Calculated properties

(110)-oriented body-centered cubic tantalum metal surface, 11.7 Å thick film | GGA-PBE | work function Φ: 4.7 eV; vs lab value: work function = 4.8 eV (bcc, (110) face)
Ni3Sn in Pmmn, (100) surface, 8.4 Å film | GGA-PBEsol | calculated band gap: 0.0 eV; vs lab value: bulk Ni3Sn (P63/mmc): band gap = 0 eV (metallic, no gap)
Ge5SiN8 in R-3m, neutral N vacancy defect (next to 4 Ge), relative to the pure elements, supercell of 28 atoms | PET-OMAD-S (machine-learned potential) | E_f: 2.3 eV
(110)-oriented silicon dioxide surface in C222_1, 4.4 Å thick film | HSE06@PBE | conduction band minimum below the vacuum level: 2.3 eV; vs lab value: SiO2 (phase not stated): electron affinity = 0.9 eV
(100)-oriented NiIrSi2 surface in Pmn2_1, 5.2 Å thick film | r²SCAN | surface energy σ: 2.1 J m-2
CsRb5Au2Ge8 in Pmm2 | GGA-PBEsol | alloy formation enthalpy from the Pmmn parent compounds Rb3AuGe4 and Cs3AuGe4: -0.087 meV atom⁻¹
MnBi2Te4 in R-3m, isolated sheet, 2L | PBE+D3(BJ) (remark: not the ground state) | nearest-neighbor distance averaged over all atoms: 2.970 Å | geometric thickness (center to center of the outermost atoms): 24.31 Å | average spacing between adjacent layers: 13.49 Å
Sn2S3Se in Pm, isolated sheet, 1L | rev-vdW-DF2 | cleaving energy: 0.3 J m-2
InGa5As6 in Cm, (010) surface, 6.1 Å film | LDA (remark: doubtful: it includes the strain energy of another functional's geometry) | surface energy σ: 0.8 J m-2
Al2GaP2As in Imm2 | MACE-MPA-0 (machine-learned potential) | volume: 22 Å³/atom
ZrSnGeSi3N8 in R3m | PET-MAD-S 1.6 (machine-learned potential) | volume: 10 Å³/atom
ferrous iodide in P-3m1, isolated sheet, 3L | rVV10 | cleaving energy: 0.3 J m-2